DFT results

Task: estimate the DFT-HSE06 result for rutile MgF2 (space group P42/mnm) (at 2.5 GPa).
Answer: computed Eg (direct) 9.676 eV
Experimentally, MgF2 (P42/mnm) at ambient pressure has a band gap of 12.4 eV (reflectance).

Q: What does HSE06@PBE give for α-cristobalite-like CO2?
A: The computed Eg (direct) is 9.234 eV.

Task: estimate the B3LYP result for Cu2BrI (space group R3m).
Answer: computed Eg (direct) 2.448 eV

Q: What does DFT-HSE06 give for a 2D form of bismuth chloride BiCl3 (uniaxially strained in-plane by -1.6%, normal to a shortest lattice vector)?
A: The computed Eg (direct) is 4.325 eV.

Q: What does HSE06@PBE give for In6P5As (space group Pmm2)?
A: The computed Eg (direct) is 0.836 eV.

Q: What does SCAN give for the calcium zirconium tin oxide Ca2ZrSnO6 (space group P4/mmm)?
A: The computed Eg (direct) is 3.607 eV.

Task: estimate the DFT-PBEsol result for the sodium aluminum telluride NaAlTe2 (space group I4/mcm) (+4.5% strain along [100], no Poisson relaxation).
Answer: computed Eg (direct) 1.309 eV

Task: estimate the GW (G0W0@PBE) result for In2Al4PAs5 (space group Cm).
Answer: computed Eg (direct) 2.021 eV